[GGA-PBEsol] tetragonal O4TaV (P-4m2): magnetic moment per atom = 0.33 μ_B/atom
[r²SCAN] double perovskite Bi2MnNiO6 (P21/c): magnetic moment per atom = 0.50 μ_B/atom; vs experimental value: Bi2MnNiO6 (monoclinic rock-salt ordered double perovskite, C2): saturation moment per atom 0.41 μB (ceramic, 5 K, SQUID magnetometry)
[PW91] hexagonal Mn6Sn6Y (P6/mmm), +1.2% axial strain in the [0001] direction: magnetic moment per atom = 1.02 μ_B/atom
[PBE+U] NaLiMn3O7 (Fmmm): magnetic moment per atom = 0.75 μ_B/atom
[GGA-PBE] tetragonal FeMnNi9Pt (P4mm), under biaxial strain of -2.4% in the (110) plane, other dimensions fixed: magnetic moment per atom = 0.95 μ_B/atom
[mBJ] monoclinic Co2Li3O6Ta (C2/m): magnetic moment per atom = 0.50 μ_B/atom
[PBE+U] rhombohedral Ca2FeLaO6 (R-3), (0001) biaxial strain, ε = -1.2%: magnetic moment per atom = 0.30 μ_B/atom
[optB88-vdW] rhombohedral AlCo (R-3m), C2/m-ordered: magnetic moment per atom = 0.31 μ_B/atom
[PBE+U] Ca2CoReO6 (P21/c): magnetic moment per atom = 0.20 μ_B/atom
[GGA-PBE] monoclinic Mn2Na7Sb5 (P21/m): magnetic moment per atom = 0.00 μ_B/atom
[r²SCAN] trigonal Na3O8V2Y (P-3m1): magnetic moment per atom = 0.00 μ_B/atom
[HSE] orthorhombic Cl4MnNi (Cmmm), under +1.5% shear between [001] and [010]: magnetic moment per atom = 0.50 μ_B/atom
[r²SCAN] MnCoSi (Pnma): magnetic moment per atom = 1.32 μ_B/atom
[DFT-LDA] tetragonal Cr2MoO12Sr4W (I4/mmm) (remark: not the ground state): magnetic moment per atom = 0.20 μ_B/atom
[r²SCAN] monoclinic FOV (P21): magnetic moment per atom = 0.67 μ_B/atom
[DFT-LDA] monoclinic CrFeI4 (Cm): magnetic moment per atom = 1.31 μ_B/atom